Computed values

KGa₃ (I4̄m2, #119) by HSE06 -> calculated band gap 0.57 eV
Li₂BeCl₄ (I4̄, #82) by HSE06 -> calculated band gap 7.51 eV
(HF)₃(NF₃) (P1, #1) by HSE06 -> calculated band gap 8.62 eV
Pt₂TeSe (R3m, #160) by r2SCAN+rVV10 -> calculated band gap 0.00 eV
orthorhombic ruthenium ditelluride by HSE06 -> calculated band gap 1.08 eV; vs measured: RuTe2 (Pa-3): band gap 0.39 eV (single crystal, optical absorption)
cadmium pyroborate (Cd₂B₂O₅) (P1̄, #2) by HSE06 -> calculated band gap 4.36 eV
RuAs₂P₂ (P2₁/c, #14) by r2SCAN+rVV10 -> calculated band gap 0.61 eV
rubidium metatitanate (Rb₂TiO₃) (P2₁/m, #11) by r2SCAN -> calculated band gap 4.07 eV
Tb3Pd4In (P4/mmm) by r2SCAN (remark: 4f levels left out) -> calculated band gap 0.00 eV
BiClF₂ (R3m, #160) by r2SCAN+rVV10 -> calculated band gap 4.95 eV
CsYO₂ (R3̄m, #166) by r2SCAN -> calculated band gap 3.09 eV
Li₃PH(BH₄) (P1, #1) by G0W0 with spin-orbit coupling -> calculated band gap 3.98 eV
YTiGe (P4/nmm, #129) by r2SCAN -> calculated band gap 0.00 eV
CaRhH₇ (Imm2, #44) by HSE06 -> calculated band gap 3.82 eV
La₄Ac₂B₂N₇ (C2/m, #12) by r2SCAN+rVV10 -> calculated band gap 0.00 eV
CuSnSbSe₃ (Pmn2₁, #31) by HSE06 -> calculated band gap 0.92 eV
Na₂Ca₂NCl₃ (P3̄m1, #164) by GW (G₀W₀@r2SCAN) -> calculated band gap 4.06 eV
ZnInPS (Pmn2₁, #31) by DD-r2SCANH with spin-orbit coupling -> calculated band gap 1.83 eV
Ti4MoSb (P-3m1) by r2SCAN -> calculated band gap 0.00 eV
Na₃Hg₆Sn₄F₂₃ (C2, #5) by HSE06 -> calculated band gap 3.17 eV
Rb₂Tl₃InCr₆O₂₄ (P3̄, #147) by HSE06 -> calculated band gap 3.10 eV
InAlSeS₂ (Cmc2₁, #36) by GW (G₀W₀@r2SCAN) -> calculated band gap 2.91 eV
AgSiP (R3m, #160) by HSE06 -> calculated band gap 1.37 eV
Zn2As2O7 (C2/m) by HSE06 -> calculated band gap 4.22 eV